Computed values

Within MACE-MPA-0 (machine-learned potential), MgLuNO in P4/mmm is found to have a minimum optical phonon frequency ω$_{min}$ at the Γ point (imaginary modes negative) of 168.1 cm^-1. MnRhPtGa in F-43m was studied in GGA-PBEsol, where its electronic density of states near the Fermi level (within about 0.2 eV) equals 0.547 states/eV per atom, its mean magnitude of the group velocity on the Fermi surface equals 4.236 10⁵ m/s, its spin polarization P close to the Fermi level equals -17.01 % and its maximum site-projected spin moment equals 3.718 μ_B. Be3ZnSeTe3 in R3m was studied in r²SCAN, where its volume per atom equals 22.7 Å³/atom. hexagonal BaAgP in P6$_3$/mmc was studied in DFT-LDA, where its volume per atom equals 24.4 Å³/atom. In experiments on it, the volume is 25.76 Å³/atom (diffraction). Within GGA-PBEsol, monoclinic LiLa$_2$NbO$_6$ in P2$_1$/c (-0.5% biaxial strain in the (001) plane) is found to have a calculated smallest valence-to-conduction band gap at the same k-point of 3.560 eV. YWB4 in P6/mmm was studied in r²SCAN, where its ρλ product along [001] equals 14.03 10⁻¹⁶ Ω m². Within HSE, rhombohedral CsKS in R-3m (on the lattice of CsKSe) is found to have a calculated VBM–CBM gap of 2.75 eV. rhombohedral Si$_2$Cl in R-3m was studied in TASK, where its calculated VBM–CBM gap equals 1.60 eV. cubic AlNbO$_4$ (aluminum niobate) in F-43m was studied in GGA-PBEsol, where its bulk modulus equals 96 GPa. Within PBEsol+SOC, tetragonal MnCo$_2$CuN in P4/mmm is found to have a net magnetization of 0.98 Bohr magnetons per atom. Within HISS, SrOBr in C2/m is found to have a calculated smallest valence-to-conduction band gap at the same k-point of 5.820 eV. Al2SiO5 in Cmcm was studied in MACE-MPA-0 (machine-learned potential), where its heat of formation equals -3.00 eV/atom. Measurements on Al2SiO5 (Pnma) find a formation enthalpy of -2590 kJ/mol (298.15 K, solution calorimetry and heat capacities). monoclinic ordered Sb$_2$Te$_{0.5}$Se$_{2.5}$ in Cm was studied in DFT-LDA, where its G$_H$ equals 27.78 GPa, its Young's modulus E in the Hill approximation equals 68.84 GPa, its Poisson's ratio (Voigt–Reuss–Hill average) equals 0.239, its longitudinal sound speed in the polycrystalline material equals 3.589 km/s and its transverse sound velocity v$_t$ of the polycrystalline aggregate equals 2.102 km/s. Within GGA-PBEsol, tetragonal Zn$_3$S$_2$Te in I-4m2 is found to have a minimum optical phonon frequency ω$_{min}$ at the Γ point (imaginary modes negative) of 63.25 cm^-1. Within LAK, tetragonal SrScRu$_2$Ge$_2$ in P4mm is found to have a calculated VBM–CBM gap of 0.00 eV. tetragonal WNi$_3$ in I4/mmm was studied in SevenNet-l3i5 (machine-learned potential), where its heat of formation equals -0.13 eV/atom. Within MACE-MPA-0 (machine-learned potential), InGaAl2Sb4 in Cm is found to have a heat of formation of -0.15 eV/atom. monoclinic V$_2$S$_5$ (vanadium pentasulfide) in P2$_1$/m was studied in PBE0, where its calculated VBM–CBM gap equals 0.98 eV. Within HSE, Hf4AlC2As in P-6m2 is found to have an electronic density of states near the Fermi level (within about 0.2 eV) of 0.352 states/eV per atom. Within DFT-LDA, MgCu2Ga in P4/mmm (+3.6% shear strain between [100] and [001]) is found to have a calculated VBM–CBM gap of 0.00 eV. Within DFT-LDA, monoclinic ordered HfS$_{1.5}$Se$_{0.5}$ in Pm (-2.25% biaxial strain in the (100) plane) is found to have an energy difference ΔE with respect to the unstrained lattice of 13.22 meV per atom and a mean in-plane normal stress in the tension-positive convention of -4.178 GPa. Ti4CN3 in P2/m was studied in r2SCAN+SOC, where its electronic density of states near the Fermi level (within about 0.2 eV) equals 0.335 states/eV per atom. tetragonal MnCd$_3$Se$_4$ in P-42m was studied in DFT-LDA, where its calculated VBM–CBM gap equals 0.41 eV. trigonal NbMo$_2$Se$_2$Te$_4$ in P3m1 (at 3 GPa) was studied in rVV10 (remark: without LO-TO splitting), where its highest-frequency Γ mode without LO–TO splitting equals 284 cm^-1.